Compound & Symmetry & Case & Functional & Remark & Result & observed \\
\hline
YScGaN3 & Imm2 & at 10 GPa & SevenNet-l3i5 (machine-learned potential) & - & volume 11.6 Å³/atom & - \\
tetragonal SrZrO3 & I4/mcm & -1.6% uniaxial strain along [001] & rigid-ion Morse (force field) & - & energy relative to the unstrained cell 4.472 meV/atom; uniaxial stress, positive in tension -6.551 GPa & - \\
Al4P3As & Cm & - & PBEsol & - & formation energy -0.54 eV/atom & - \\
tetragonal Ba2 Hf3 O9 Sr1 & P4/mmm & - & PW91 & doubtful & hole mass (harmonic mean over directions) 1.262 m_e & - \\
rhombohedral N4 Nb1 Ta1 Ti2 & R3m & -0.8% equibiaxial strain in (0001) & r2SCAN & - & density of states within about 0.2 eV of the Fermi level 0.422 states/eV per atom; energy relative to the unstrained cell 1.846 meV/atom; mean in-plane stress, positive in tension -3.588 GPa & - \\
orthorhombic Co1 Cu2 Pt2 Rh1 & Pmm2 & in the CoRhNi₂Cu₂ lattice & PBE & - & density of states within about 0.2 eV of the Fermi level 1.042 states/eV per atom; spin polarisation near the Fermi level -23.83 %; largest spin moment on one atom 1.641 μB & - \\
monoclinic Bi1 Cu1 Ni3 Sn2 & Cm & - & revTPSS & - & density of states within about 0.2 eV of the Fermi level 0.501 states/eV per atom & - \\
hexagonal Na3Sb & P63/mmc & -1.5% biaxial strain in the (0001) plane & WC & - & electron effective mass 0.07 m_e & - \\
CuF2 & P42/mnm & +1.2% biaxial strain in the (001) plane & PBEsol & - & magnetic moment 0.33 μB/atom & - \\
Br1 N1 Zr1 & - & 2D slab, biaxial strain ε_∥ = -2% & PBEsol & - & electron affinity 4.24 eV & - \\
cubic Cu1 Ga1 Ni1 Pd1 & F4̄3m & - & SevenNet-l3i5 (machine-learned potential) & without LO-TO splitting & highest zone-center phonon 201 cm-1 & - \\
orthorhombic Hg1 S1 Se1 Zn1 & Pmm2 & -3% equibiaxial strain in (001) & HSE06 & - & calculated smallest direct gap 1.015 eV & - \\
ordered GeS₀.₅Se₀.₅ & - & 2D slab, +2% in-plane uniaxial strain perpendicular to the shortest lattice vector, other dimensions fixed & LDA & - & energy relative to the unstrained cell 1.264 meV/atom; uniaxial stress, positive in tension 0.625 N/m & - \\
Sr2SbTaO6 & I4/m & - & PBE & - & volume 14.7 Å³/atom & - \\
Ge-IV & - & - & Tersoff (force field) & - & volume 21.0 Å³/atom & Ge (Fd-3m): volume = 22.64 Å³/atom (298 K, diffraction) \\
GaSb & P63mc & on the lattice of InSb & HSE06 & - & calculated band gap 0.00 eV & unstrained GaSb (sphalerite, F-43m): band gap = 0.72 eV (at Γ) \\